DFT results

crystal	space group	case	theory	remark	result	lab value
Zn2Si2P3Sb	C2, monoclinic	-	r2SCAN	-	hole effective mass (harmonic mean over directions) 0.232 m_0	-
InGa3Al4Sb8	R3m	-	LDA	-	formation energy -0.2 eV/atom	-
vanadium diselenide (VSe2)	R3m, rhombohedral	at a pressure of 3 GPa	rVV10	-	minimum optical phonon frequency ω_min at the Γ point (imaginary modes negative) 125.0 cm⁻¹	-
ZrFeRhGa	F-43m	-	r2SCAN	without LO-TO splitting	maximum zone-center phonon frequency (no LO-TO splitting) 235 cm⁻¹	-
MgHgBeSe3	Imm2, orthorhombic	-	r2SCAN	-	hole effective mass (harmonic mean over directions) 0.360 m_0	-
NbIr	P4/mmm	+0.8% biaxial strain in the (110) plane	N12	-	V/N 16 Å³/atom	unstrained NbIr (P4/mmm): volume 15.67 Å³/atom (diffraction)
Cu2Zn3Y	Cmmm, orthorhombic	-	PBEsol	-	Debye temperature from elastic constants 345.7 K	-
Al3AsSb2	I-4m2	-3% uniaxial strain along [001]	r2SCAN+rVV10	-	strain energy per atom 4.685 meV/atom; uniaxial tensile stress (negative in compression) -1.778 GPa	-
VRh2Ir	P4/mmm	-	HSEsol	-	DOS near E_F (about ±0.2 eV) 0.360 states/eV per atom; mean carrier speed at the Fermi energy 6.561 10⁵ m/s	-
Ga2AlLaO6	R-3, rhombohedral	-	SevenNet-0 (machine-learned potential)	-	formation energy -2.6 eV/atom	-
lutetium niobate (LuNbO4)	P4/nbm, tetragonal	-	r2SCAN	without LO-TO splitting	maximum zone-center phonon frequency (no LO-TO splitting) 786 cm⁻¹	-
Ta4C3Si	Pmm2, orthorhombic	-	HISS+SOC	-	V/N 13 Å³/atom	-